DFT results

Task: estimate the RPBE result for Ti2Cl3I3 in Pm (remark: doubtful: it includes the strain energy of another functional's geometry).
Answer: heat of formation -1.16 eV atom⁻¹

Task: estimate the WC result for a 2D form of platinum disulphide (PtS2).
Answer: lowest zone-center optical phonon frequency (negative if imaginary) 293.2 cm⁻¹

Q: What does WC give for cubic potassium tetrahydridoborate in F-43m (-2% uniaxial strain along [110]) (remark: doubtful)?
A: The conduction-band effective mass is 0.65 m_0.

Q: What does DFT-PBEsol give for a 2D form of WSSe (+3% biaxial strain in its plane) (remark: without LO-TO splitting)?
A: The top zone-centre optical mode is 406 cm⁻¹.

Task: estimate the DFT-PBEsol result for copper zinc tin selenide (Cu2ZnSnSe4) in I-42m (-0.8% biaxial strain in the (001) plane).
Answer: lattice strain perpendicular to the (001) planes 1.023 %

Task: estimate the DFT-PBE result for Pt3Fe3TaSc in P-4m2.
Answer: average volume per atom 14.7 Å³/atom

Task: estimate the PET-MAD-S 1.6 (machine-learned potential) result for Nb4C3Si in P63/mmc.
Answer: lowest zone-center optical phonon frequency (negative if imaginary) 66.82 cm⁻¹

Task: estimate the DFT-PBEsol result for TiZrH2 in Pmmm (+2% biaxial strain in the (010) plane).
Answer: density of states within about 0.2 eV of the Fermi energy 0.583 states/eV per atom, average band velocity magnitude at E_F 2.778 10⁵ m/s, E_strained − E_unstrained 6.394 meV per atom and average in-plane stress (tensile positive) 4.440 GPa

Q: What does DFT (LDA) give for Al2Se2Te in R3m (on the lattice of Ga2Se2Te)?
A: The density of states within about 0.2 eV of the Fermi energy is 0.195 states/eV per atom.

Task: estimate the DFT-PBEsol result for Cu3Zn2Ca in Cmmm (+1.5% uniaxial strain along [100]).
Answer: E_strained − E_unstrained 0.919 meV per atom and uniaxial stress (tension positive) 1.294 GPa

Task: estimate the SevenNet-l3i5 (machine-learned potential) result for MoTa in Pm-3m (+1% biaxial strain in the (111) plane).
Answer: lowest zone-center optical phonon frequency (negative if imaginary) 150.9 cm⁻¹

Q: What does DFT-PBE give for WV7CN5 in Amm2 (on the lattice of Nb7WCN5) (remark: doubtful)?
A: The largest atomic spin magnetic moment is 0.785 μB.

Task: estimate the SevenNet-0 (machine-learned potential) result for Ni5IrFe2 in I4/mmm.
Answer: heat of formation -0.01 eV atom⁻¹

Q: What does PW91 give for AlInSb2 in Pmn2_1?
A: The theoretical band gap is 0.47 eV.

Q: What does DFT-PBEsol give for Zr4CAs4 in I4/mmm (at 1 GPa)?
A: The volumetric change is -1.180 %.

Task: estimate the WC result for TiTa2C3 in Immm (-1.5% biaxial strain in the (010) plane).
Answer: density of states within about 0.2 eV of the Fermi energy 0.302 states/eV per atom

Q: What does DFT (LDA) give for Al3PAs2 in P3m1?
A: The average volume per atom is 21.7 Å³/atom.

Task: estimate the DFT-PBE result for In6Ni3La in Pmmn.
Answer: average volume per atom 20.6 Å³/atom
When In6Ni3La (Pmmn) is measured, the volume is 20.12 Å³/atom (diffraction).

Q: What does PBE+D3(BJ) give for Li4Ga4S3Se5 in P3m1?
A: The ρ is 4.038 g/cm^3, the nearest-neighbor distance averaged over all atoms is 2.440 Å, the a-axis lattice constant is 3.778 Å, the cell length c is 26.54 Å and the average distance from the Li site to its 4 nearest neighbors is 2.424 Å.

Task: estimate the DFT-PBEsol result for lithium zinc niobate (LiZnNbO4) in P4_122 (-1% biaxial strain in the (100) plane).
Answer: theoretical band gap 2.87 eV

Task: estimate the DFT-PBE result for indium orthotantalate (InTaO4) in Cmmm.
Answer: heat of formation -2.29 eV atom⁻¹

Q: What does DFT-PBE give for Hf2CSi in R-3m (at 2 GPa)?
A: The average volume per atom is 15.5 Å³/atom.

Q: What does HSE06@PBE give for Ca2SrF6 in P-3m1?
A: The theoretical min. direct gap is 9.473 eV.

Task: estimate the DFT-PBE result for orthorhombic NiTiSi in Pnma (-1% biaxial strain in the (001) plane).
Answer: density of states within about 0.4 eV of the Fermi energy 0.547 states/eV per atom, E_strained − E_unstrained 2.910 meV per atom and average in-plane stress (tensile positive) -3.329 GPa

Task: estimate the rSCAN result for Ti4CN in I-4m2 (-1% biaxial strain in the (001) plane).
Answer: density of states within about 0.2 eV of the Fermi energy 0.462 states/eV per atom, E_strained − E_unstrained 3.940 meV per atom and average in-plane stress (tensile positive) -4.944 GPa

Q: What does DFT-PBE give for zircon-type scandium(III) phosphate in I4_1/amd?
A: The theoretical band gap is 4.54 eV.
When ScPO4 (I41/amd) is measured, the band gap is 7.2 eV.

Task: estimate the DFT-PBE result for a 2D form of SnTi2ZrS8 (+1% biaxial strain in its plane).
Answer: theoretical min. direct gap 0.624 eV

Task: estimate the DFT-r2SCAN result for Ga2Pd2Sm in I4/mmm (-1.6% uniaxial strain along [100]).
Answer: density of states within about 0.2 eV of the Fermi energy 1.278 states/eV per atom, spin polarization ratio near the Fermi energy 57.95 % and largest atomic spin magnetic moment 5.336 μB

Task: estimate the revTPSS result for CdK4P2 in R-3m.
Answer: heat of formation -0.35 eV atom⁻¹

Q: What does MACE-MPA-0 (machine-learned potential) give for Mg6SeTe5 in Cmmm (+0.8% biaxial strain in the (001) plane)?
A: The lowest zone-center optical phonon frequency (negative if imaginary) is -96.28 cm⁻¹.

Q: What does DFT-r2SCAN give for tetragonal europium(II) titanate?
A: The largest atomic spin magnetic moment is 6.595 μB.

Task: estimate the SevenNet-0 (machine-learned potential) result for BiTiSr2O6 in Fm-3m.
Answer: average volume per atom 14.4 Å³/atom